Calculated properties

Q: What does DFT (PBEsol) give for B20 FeSi ((110) in-plane biaxial strain of -4.5%, no out-of-plane cell relaxation)?
A: The reflectance at 589 nm is 46.29 %, the refractive index n (λ = 589 nm) is 3.702, the extinction coefficient k at 589 nm is 2.337, the refractive index n (λ = 193 nm) is 3.025 and the extinction coefficient k at 193 nm is 2.267.

Q: What does SCAN give for Cr<sub>2</sub>YGe<sub>2</sub> (space group I4/mmm)?
A: The density of states N(E) averaged over approximately E<sub>F</sub> ± 0.2 eV is 0.388 states/eV per atom and the largest single-site spin moment (m<sub>max</sub>) is 3.400 Bohr magnetons.

Measurements on unstrained NiSi (Pnma) find a band gap of 0 eV (metallic, no gap).
Task: estimate the OFR2 result for B20 NiSi (space group P213) (+3% shear strain between [001] and [110]).
Answer: calculated energy band gap 0.00 eV

Task: estimate the r2SCAN meta-GGA result for SiSn (space group P63mc).
Answer: minimum optical phonon frequency ω<sub>min</sub> at the Γ point (imaginary modes negative) 52.90 cm^-1

Q: What does DFT (PBEsol) give for SnS<sub>2</sub> (space group Fd-3m)?
A: The V/N is 23.1 Å³/atom.

Task: estimate the PET-MAD-S 1.6+D3(BJ) (machine-learned potential) result for Rn (space group Fm-3m) (started as R-3m).
Answer: bulk modulus B 3 GPa

Task: estimate the DFT (PBEsol) result for SrHOCl (space group P6<sub>3</sub>mc) (ε<sub>biax</sub> = +1.5% in the (11-20) plane).
Answer: V/N 18.4 Å³/atom

Task: estimate the r2SCAN meta-GGA result for MnGeN<sub>2</sub> (space group P6<sub>3</sub>/mmc).
Answer: net magnetic moment μ 0.72 Bohr magnetons per atom

Task: estimate the DFT (PBEsol) result for Ir2Ni3 (space group I4/mmm).
Answer: V/N 12.0 Å³/atom

Q: What does r2SCAN+D3(BJ) give for LiClF<sub>6</sub> (space group R-3) (remark: doubtful: it includes the strain energy of another functional's geometry)?
A: The E<sub>f</sub> is -1.12 eV atom⁻¹.

Task: estimate the PBE0 result for P<sub>2</sub>S<sub>3</sub> (space group P2<sub>1</sub>/c) (in the unit cell of As<sub>2</sub>S<sub>3</sub>).
Answer: calculated smallest direct gap 3.823 eV

Q: What does HSE06 hybrid DFT give for Hg<sub>3</sub>PbS<sub>4</sub> (space group P-43m)?
A: The bulk modulus B is 52 GPa.

Task: estimate the r2SCAN meta-GGA result for Fe<sub>2</sub>VC (space group Pna2<sub>1</sub>) (-1.5% uniaxial strain parallel to [100]) (remark: doubtful).
Answer: net magnetic moment μ 0.84 Bohr magnetons per atom

Experiment gives unstrained AlRhU (P-62m) a band gap of 0 eV (a metal, no gap).
Task: estimate the TM result for AlRhU (space group P-62m) (+2.25% uniaxial deformation along [0001], cell otherwise fixed).
Answer: calculated energy band gap 0.00 eV

Experiment gives HgTe (F-43m) a longitudinal speed of sound of 2.76 km/s (298 K) and a Debye temperature of 147.5 K (calorimetric, limit T to 0 K).
Task: estimate the Stillinger-Weber (force field) result for zincblende HgTe.
Answer: polycrystalline longitudinal sound velocity 2.759 km/s, polycrystalline transverse sound velocity 1.336 km/s and Debye characteristic temperature from elastic data 138.3 K

Q: What does rMS-RPBEl give for In<sub>2</sub>AuAg<sub>3</sub>MgCa (space group R-3m) (remark: doubtful: it includes the strain energy of another functional's geometry)?
A: The E<sub>f</sub> is -0.30 eV atom⁻¹.

Task: estimate the vdW-DF-cx result for antiperovskite InSc<sub>3</sub>N (+1% uniaxial strain parallel to [001]).
Answer: density of states N(E) averaged over approximately E<sub>F</sub> ± 0.2 eV 0.473 states/eV per atom, E(ε) − E(0) 1.169 meV per atom and applied uniaxial stress (σ > 0 for tension) 2.013 GPa

Q: What does rev-vdW-DF2 give for MoTa<sub>2</sub>S<sub>4</sub>Se<sub>2</sub> (space group P-6m2) (ε<sub>biax</sub> = +3% in the (0001) plane)?
A: The V/N is 21.2 Å³/atom.

Q: What does SCAN give for InAlPt (space group P4/nmm) (+1.5% uniaxial strain parallel to [100])?
A: The density of states N(E) averaged over approximately E<sub>F</sub> ± 0.2 eV is 0.380 states/eV per atom.

Q: What does PET-OMAD-S (machine-learned potential) give for HfScSb (space group P4/nmm)?
A: The second-order elastic constant C<sub>44</sub> is 32.03 GPa, the Poisson's ratio (Voigt–Reuss–Hill average) is 0.351, the polycrystalline longitudinal sound velocity is 3.847 km/s, the polycrystalline transverse sound velocity is 1.841 km/s and the Debye characteristic temperature from elastic data is 219.4 K.

Q: What does r2SCAN+rVV10 give for Cr<sub>2</sub>ScB<sub>6</sub> (space group P6/mmm)?
A: The density of states N(E) averaged over approximately E<sub>F</sub> ± 0.4 eV is 0.366 states/eV per atom, the spin polarization near the Fermi level is 53.96 % and the largest single-site spin moment (m<sub>max</sub>) is 2.104 Bohr magnetons.

Task: estimate the SevenNet-l3i5 (machine-learned potential) result for Sn<sub>2</sub>Ag<sub>4</sub>MgSr (space group R-3m).
Answer: minimum optical phonon frequency ω<sub>min</sub> at the Γ point (imaginary modes negative) 17.57 cm^-1

Measurements on unstrained Mg2SiO4 (Pnma) find a volume of 10.37 Å³/atom (295 K, diffraction).
Task: estimate the MS2 result for Mg<sub>2</sub>SiO<sub>4</sub> (space group P-3m1) (ε<sub>biax</sub> = -2.4% in the (0001) plane).
Answer: V/N 10.0 Å³/atom

Task: estimate the DFT (PBEsol) result for ordered V<sub>3</sub>Sn<sub>0.5</sub>Si<sub>0.25</sub>Ge<sub>0.25</sub> (space group Fm-3) (in the unit cell of V<sub>12</sub>Mo<sub>2</sub>SiGe).
Answer: density of states N(E) averaged over approximately E<sub>F</sub> ± 0.4 eV 1.210 states/eV per atom